BaMgPt2Si (barium magnesium platinum silicide) (I-4m2) by DFT-PBEsol => resistivity at 300 K 31.4 μΩ cm
intermetallic TaNbMoNi (F-43m) by DFT-HSE06 (remark: doubtful: a missing or small moment may come from starting with too little spin, or none) => density of states within about 0.2 eV of the Fermi level 0.834 states/eV per atom, mean Fermi velocity 3.802 10⁵ m/s
NaHS (I4/m) by DFT-r2SCAN (remark: without LO-TO splitting) => highest zone-center phonon frequency 2518 cm⁻¹
TaTiVN3 (tantalum titanium vanadium nitride) (P-6) by SevenNet-0 (machine-learned potential) => elastic constant C44 56.99 GPa, Poisson's ratio (Hill average) 0.381, longitudinal speed of sound in a polycrystal 6.535 km/s, transverse speed of sound in a polycrystal 2.865 km/s, elastic Debye temperature 436.2 K
CdO (Fm-3m) by DFT (LDA) (remark: without LO-TO splitting) => highest zone-center phonon frequency 289 cm⁻¹ [experimental value: highest zone-centre phonon 262 cm⁻¹ (rocksalt, infrared measurements)]
Cd2Pb3S3Se2 (Imm2), on the lattice of Cd2Hg3S3Se2 by PET-OMAD-S (machine-learned potential) (remark: without LO-TO splitting) => highest zone-center phonon frequency 349 cm⁻¹
AuSn2Sb (gold tin antimonide) (R-3m), (0001) in-plane biaxial strain of +1% by PET-OMAD-S (machine-learned potential) => volume 25.1 Å³ per atom
Zn3Se2Te (P3m1) by DFT-PBEsol => hole mass (harmonic mean over directions) 0.201 m_e, shear modulus (Hill average) 26.66 GPa, Young's modulus (Hill average) 69.51 GPa, elastic constant C11 100.5 GPa, elastic constant C12 40.58 GPa